Simulation summary

compound & symmetry & case & theory & remark & result & experiment \\
\hline
Al$_{3}$Sc$_{5}$ & P4/mmm & (110)-oriented surface, 11.0 Å thick film & PBEsol & - & computed band gap 0.0 eV & - \\
CaCo$_{2}$Sn$_{2}$ & I4/mmm & (100)-oriented surface, 6.3 Å thick film & PBEsol & - & net magnetization 0.2 μB per atom & - \\
Al$_{2}$NiSr & R3m & (11$\bar{2}$0)-oriented surface, 8.4 Å thick film & r2SCAN+rVV10 & doubtful & density of states within about 0.2 eV of the Fermi energy 0.539 states/eV per atom & - \\
MgO$_{4}$V$_{2}$ & I4$_{1}$/amd & Cu incorporated on the Mg sublattice, 1 of 4 replaced & PBEsol & not the ground state & density of states within about 0.4 eV of the Fermi energy 0.671 states/eV per atom; spin polarization around the Fermi energy 72.81 %; total spin magnetic moment of the cell 14.11 μB; largest atomic spin magnetic moment 1.402 μB & - \\
RhV$_{2}$W & P4/mmm & (110)-oriented surface, 8.6 Å thick film & HSE06 & - & work function Φ 4.7 eV & - \\
Cd$_{5}$S$_{2}$Se$_{4}$Zn & P31m & - & r2SCAN & - & conduction-band effective mass 0.12 mₑ & - \\
Ga3TeSeS & Cm, monoclinic & two-dimensional crystal, 1 monolayer & rVV10 & doubtful & electron affinity (EA) 4.2 eV & - \\
L12 AuCu3 & Pm-3m & - & r2SCAN+rVV10 & - & density of states within about 0.4 eV of the Fermi energy 0.283 states/eV per atom & - \\
GeNi$_{5}$ & Cmmm & (100)-oriented surface, 3.5 Å thick film & r2SCAN & - & surface energy 2.2 J m⁻² & - \\
AlCr$_{2}$S$_{6}$Sc & R3 & Cd incorporated on the Al sublattice, 1 of 4 replaced & PBEsol & - & total spin magnetic moment of the cell 23 μB; largest atomic spin magnetic moment 2.670 μB & - \\
NaMg2AlSe2S2 & Fmm2 & - & LDA & doubtful & hole effective mass (harmonic mean over directions) 1.586 mₑ & - \\
Cr3Si-type AlMo$_{3}$ & - & - & r2SCAN+rVV10 & - & density of states within about 0.4 eV of the Fermi energy 0.430 states/eV per atom & - \\
Ca$_{3}$Mg$_{4}$Y$_{2}$ & - & (0001) film, approximately 10 Å thick, indexed in the ordered unit cell, with Sr on the outermost Ca sites & SCAN+rVV10 & - & density of states within about 0.2 eV of the Fermi energy 1.018 states/eV per atom & - \\
hexagonal GaInO$_{3}$ & - & Fe incorporated on the In sublattice, 1 of 6 replaced & vdW-DF2 & - & computed widest band gap in the vicinity of the Fermi level 0.603 eV; computed ε(lowest unoccupied) − ε(highest occupied) 0.603 eV & undoped GaInO3 (β-Ga2O3 type, C2/m): band gap = 3.3 eV (approximate) \\
Sr2Ir4InSb3 & P-4m2 & - & r2SCAN & - & density of states within about 0.4 eV of the Fermi energy 0.527 states/eV per atom & - \\
HfPtNiZn & I-4m2 & neutral Ni-on-Pt antisite, 32-atom cell & rVV10 & - & density of states within about 0.4 eV of the Fermi energy 0.524 states/eV per atom & - \\
MoSe$_{8}$TaW$_{2}$ & Cm & Te incorporated on the Se sublattice (site 8 of 8), 12.5% Te-doped & OFR2 & - & density of states within about 0.4 eV of the Fermi energy 0.267 states/eV per atom & - \\
Al$_{6}$Co$_{2}$Ni$_{3}$Ru & Pmm2 & - & HSE06 & - & computed band gap 0.0 eV & - \\
MgY3Sc3Se8 & R-3m & neutral Sc-on-Se antisite (5-fold site), 30-atom cell, from the pure elements & r2SCAN & - & energy of formation 4.1 eV & - \\
BrHIY & P$\bar{3}$m1 & sheet, 2-layer & LDA & - & conduction-band effective mass 1.30 mₑ & - \\
Al$_{2}$BeN$_{4}$Si & I$\bar{4}$2m & - & DSH & - & computed widest band gap in the vicinity of the Fermi level 5.643 eV; computed ε(lowest unoccupied) − ε(highest occupied) 5.643 eV & - \\
InLa$_{2}$Zn$_{2}$ & P4/mbm & (100)-oriented surface, 14.4 Å thick film & HSE06 & - & computed band gap 0.0 eV & - \\
rutile HfO$_{2}$ & P4$_{2}$/mnm & - & TM & - & volume 12 A^3/atom & HfO2 (P21/c): volume = 11.53 Å³/atom (diffraction) \\
beta-AgAlO$_{2}$ & - & Co incorporated on the Al sublattice, 1 of 8 replaced & PBEsol & - & total spin magnetic moment of the cell 4.074 μB; largest atomic spin magnetic moment 2.715 μB & - \\
TiFeTe & F-43m & Cl substituting for Te, 1 in 16 & LDA & doubtful & total spin magnetic moment of the cell 0.264 μB; largest atomic spin magnetic moment 0.030 μB & - \\
GeMg$_{3}$Pt$_{12}$ & P4/mmm & neutral C interstitial defect, supercell size: 32 atoms & PBEsol & - & density of states within about 0.4 eV of the Fermi energy 0.561 states/eV per atom & - \\
AlPt$_{3}$ & I4/mcm & Ge incorporated on the Pt sublattice (site 1 of 2), 1 of 24 replaced & PBEsol & - & ΔE$_{sub}$ -0.2 eV & - \\
Ag$_{4}$AuPd & C2/m & (100)-oriented surface, 4.3 Å thick film & PBEsol & doubtful & work function Φ 4.4 eV & - \\
Pd4Cu3In2 & C2/m & - & PBEsol & - & density of states within about 0.2 eV of the Fermi energy 0.372 states/eV per atom; Hill shear modulus 38.57 GPa; VRH Young's modulus 107.1 GPa; Hill-averaged Poisson ratio 0.388; longitudinal sound velocity v$_{l}$ (polycrystalline) 4.449 km/s; polycrystalline transverse sound velocity 1.902 km/s & - \\
BaMnO$_{6}$Pt & P312 & (11$\bar{2}$0)-oriented surface, 5.1 Å thick film & PBEsol & - & ionization potential (IP) 5.9 eV & - \\
RuP & C2/m & - & PBEsol+DMFT & - & largest long-lived d-shell local moment in the paramagnetic state 0.052 μB; largest equal-time local magnetic moment of any d shell 1.457 μB; mass enhancement m*/m 1.118 & - \\
In4SiS4 & Cc & Sb substituting for S (site 3 of 4), 1 in 16 & PBEsol & - & computed ε(lowest unoccupied) − ε(highest occupied) 0.000 eV & - \\